Simulation summary

## TlY2Cl7 [Cm]
hybrid DFT (HSE06) results
volume: 30 Å3/atom

## RbKCuBr4 [P21, monoclinic]
r²SCAN+rVV10 results
enthalpy of formation: -1.3 eV per atom

## B2 ScCu [Pm-3m]
DFT (r2SCAN) results
remark: metallic, and in good metals electrons carry most of the heat
κ_el at room temperature from the Wiedemann–Franz relation: 33.00 W/mK
average sound velocity v_m: 3.23 km s⁻¹
highest acoustic velocity v_max over all propagation directions: 5.57 km s⁻¹
minimum sound velocity over all directions: 2.59 km s⁻¹
acoustic impedance Z (polycrystal): 28.8 MRayl
Cahill–Watson–Pohl κ_L,min at room temperature: 0.85 W/mK

## Rb2MnTiCl6 [C2/m, monoclinic]
r²SCAN+U+rVV10 results
volume: 26 Å3/atom

## PdPt2S6 [P-31m]
HSE06+D3 results
volume: 17 Å3/atom

## defect chalcopyrite MnGa2S4
DFT (r2SCAN) results
incompressibility: 45 GPa

## Li2SnS3 [C2/m, monoclinic]
DFT-PBE results
theoretical lowest direct bandgap: 1.55 eV
lab value: Li2SnS3 (C2/c): band gap = 2.38 eV

## post-perovskite CaRhO3, double counting: following, kelvin: 600
PBEsol+DMFT at 600 K results
share of the density of states projected onto magnetic ions at the poorer gap edge in dynamical mean-field theory (0 if there is no gap or a wide band sets it): 0.0 %

## BaCuAs [P63/mmc, hexagonal]
hybrid DFT (HSE06) results
theoretical band gap: 0.2 eV

## K2Ni2CoF9 [P3m1, trigonal]
r²SCAN+U results
enthalpy of formation: -2.5 eV per atom

## KFe2O4 [I-4, tetragonal]
r²SCAN+U results
enthalpy of formation: -1.5 eV per atom

## NaBO2 [P21/c, monoclinic]
DFT (r2SCAN) results
volume: 11 Å3/atom
lab value: NaBO2 (R-3c): volume = 11.08 Å³/atom (diffraction)